Simulation summary

formula  symmetry  measured  method  K0 [GPa]
gehlenite Ca2Al2SiO7  -  Ca2Al2SiO7 (alloy, P-421m): bulk modulus = 106.1 GPa (synchrotron X-ray diffraction)  DFT (r2SCAN)  113
SrAlSi5O2N7  P1  -  r2SCAN+rVV10  147
Ga2AlTe3  C2/m  -  r2SCAN+rVV10  23
PtSiSb  Pbca  -  r2SCAN+rVV10  140
LaRh3PtB  P6/mmm  -  DFT (r2SCAN)  188
NiRhAl2  Fm-3m  -  DFT (r2SCAN)  193
Na3ScCl6  P21/c  -  r2SCAN+rVV10  27
BaCaSn  Pnma  -  DFT (r2SCAN)  30